When Zn2Sn2BiAsSb2 in P1, #1 is calculated with SG4, the volume is 30.0 Å³/atom. When intermetallic ZrPdNiSn in F-43m, #216 is calculated with r2SCAN meta-GGA, the volume is 16.7 Å³/atom. We ran PET-OMat-S (machine-learned potential) on intermetallic Ag9Cu in Pmmm, #47 and found that its volume is 17.3 Å³/atom. We ran PET-MAD-S 1.6 (machine-learned potential) on Cd3ZnS3Te in Cm and found that its volume is 26.1 Å³/atom. We ran CHGNet 0.3.0 (machine-learned potential) on FeBi2F8 in C2/m and found that its volume is 15.1 Å³/atom. We ran MACE-MPA-0 (machine-learned potential) on potassium cadmium bismuth chloride (KCdBiCl6) in P312, #149 and found that its volume is 33.4 Å³/atom. When Sc4As2PSe in P4/mmm is calculated with r2SCAN meta-GGA, the volume is 20.0 Å³/atom. When intermetallic ZrCu2Ga in Fm-3m, #225 is calculated with r2SCAN meta-GGA, the volume is 14.8 Å³/atom. When Cd3Zn3Te4Se2 in Cm, #8 is calculated with DFT (PBEsol), the volume is 28.9 Å³/atom. When intermetallic SrMgHfPt2 in I-4m2, #119 is calculated with PET-OMAD-S (machine-learned potential), the volume is 21.9 Å³/atom. We ran DFT (PBEsol) on intermetallic Cr2Co3Ni3 in Fmmm, #69 (remark: doubtful) and found that its volume is 10.5 Å³/atom. When LiB6C in Amm2, #38 is calculated with HSE12s, the volume is 7.3 Å³/atom. We ran r²SCAN+D3(BJ) on ZrPt2Se4Te2 in Cm, #8 and found that its volume is 24.4 Å³/atom. We ran r2SCAN meta-GGA on KRb3Li4Te4 in I4mm and found that its volume is 32.0 Å³/atom. When indium(II) oxide in I4/mmm, #139 is calculated with BLYP, the volume is 20.2 Å³/atom. We ran r2SCAN meta-GGA on Cs2TaBr4I2 in I4/mmm, #139 and found that its volume is 38.7 Å³/atom. We ran DFT (PBEsol) on Sc2GeTe4 in I-4m2, #119 and found that its volume is 27.8 Å³/atom. When Cr3NAs in I4/mcm, #140 is calculated with r2SCAN meta-GGA (remark: doubtful), the volume is 11.4 Å³/atom. Experiment gives it a volume of 11.59 Å³/atom (diffraction). We ran r²SCAN+rVV10 on PbBi2Te2Se2 in P2/m, #10 and found that its volume is 32.1 Å³/atom. When RuPdGa2 in Fm-3m is calculated with DFT (PBEsol), the volume is 13.7 Å³/atom. When SrCuO6I in P312 is calculated with SevenNet-l3i5 (machine-learned potential), the volume is 14.2 Å³/atom. We ran r²SCAN+D3(BJ) on InSb3Se2Te4 in Pm, #6 and found that its volume is 30.5 Å³/atom. When intermetallic Ta3Mo8 in C2/m, #12 is calculated with DFT (PBEsol), the volume is 15.9 Å³/atom. We ran PET-MAD-S 1.6+D3(BJ) (machine-learned potential) on BaSrPbV2O8 in R3m and found that its volume is 14.8 Å³/atom.